tetragonal Ru3CoSc4C8 [No. 121], at 6 GPa
functional: DFT-HSE06
volume: 10.8 Å³ per atom

Y3Pd2In3 [P-62m], -1.6% biaxial strain in the (0001) plane
functional: DFT-r2SCAN
volume: 23.1 Å³ per atom

dimorphite (As4S3)
functional: HSE06+D3
remark: doubtful: the cell may not be fully relaxed
volume: 28.8 Å³ per atom
measured: volume 26.08 Å³/atom (diffraction)

tetragonal BiY2C2 [No. 139]
functional: rMS-RPBEl
volume: 20.9 Å³ per atom

rhombohedral SnSr2I6 [No. 166], at 2 GPa
functional: PET-OMAD-S+D3(BJ) (machine-learned potential)
volume: 35.9 Å³ per atom

trigonal Sn4Rh [No. 152], -1% biaxial strain in the (11-20) plane
functional: DFT-PBEsol
volume: 22.6 Å³ per atom

stannite HgCu2GeS4
functional: DFT-HSE06
volume: 20.2 Å³ per atom
measured: volume 19.84 Å³/atom (diffraction)

monoclinic In4PtNi3Sr4 [No. 6]
functional: MACE-MPA-0 (machine-learned potential)
volume: 24.2 Å³ per atom